Computed values

DFT-r2SCAN gives smithsonite (ZnCO3) (R-3c) (remark: without LO-TO splitting) a highest Γ-point phonon frequency of 1418 cm-1. Experimentally, it has a highest zone-centre phonon of 1408 cm⁻¹ (powder, Raman).

DFT-PBEsol gives KRb3Zn2Se4 (Cm) a volume of 30.8 Å^3/atom.

DFT-r2SCAN gives Al2SiO5 (Cmcm) a volume of 9.2 Å^3/atom. When Al2SiO5 (P-1) is measured, the volume is 9.17 Å³/atom (298 K, diffraction).

DFT-r2SCAN gives ScAl3N4 (Amm2) (pressurized to 10 GPa) (remark: without LO-TO splitting) a highest Γ-point phonon frequency of 780 cm-1.

DFT-r2SCAN predicts that Ba2MnO3 (Immm) (using the Sr2MnO3 cell parameters) has a net magnetization of 0.54 Bohr magnetons per atom.

DFT-HSE06 gives AuInSb (P4/nmm) (remark: doubtful: it includes the strain energy of another functional's geometry) a ΔHf of -0.08 eV/atom.

r2SCAN+D3(BJ)-ATM predicts that InBi3Ta4O16 (P1) (remark: doubtful: it includes the strain energy of another functional's geometry) has a ΔHf of -2.47 eV/atom.

revTPSS predicts that SrHgAsH (P3m1) has a ΔHf of -0.52 eV/atom.

DFT-r2SCAN predicts that Li4In3Ga (P4/mmm) (using the Mg4In3Ga cell parameters) has a computed band gap Eg of 0.00 eV.

DFT-HSE06 gives Mg2STe (I-42d) (pressurized to 3 GPa) a computed smallest direct gap of 3.584 eV.

DFT-r2SCAN gives KYTe2 (P-3m1) an electron band mass of 0.60 m0.

DFT-HSE06 predicts that TiRu5 (P-62m) has a computed band gap Eg of 0.00 eV.